Experimentally, LiH (Fm-3m) has a volume of 8.45 Å³/atom (diffraction). Calculations on B1 lithium hydride with r2SCAN yield a volume of 7.9 Å³/atom. With PBE, we obtain for CoNi3B2 (Fmm2) a volume of 8.7 Å³/atom. With PBEsol, we obtain for Nb2Mo2CAs3 (P3m1) a volume of 14.8 Å³/atom. Experimentally, unstrained KPd2O3 (R-3m) has a volume of 16.66 Å³/atom (293 K, diffraction). With PET-OMat-S (machine-learned potential), we obtain for KPd2O3 (R-3m) (under biaxial strain of -1% in the (0001) plane) a volume of 17.1 Å³/atom.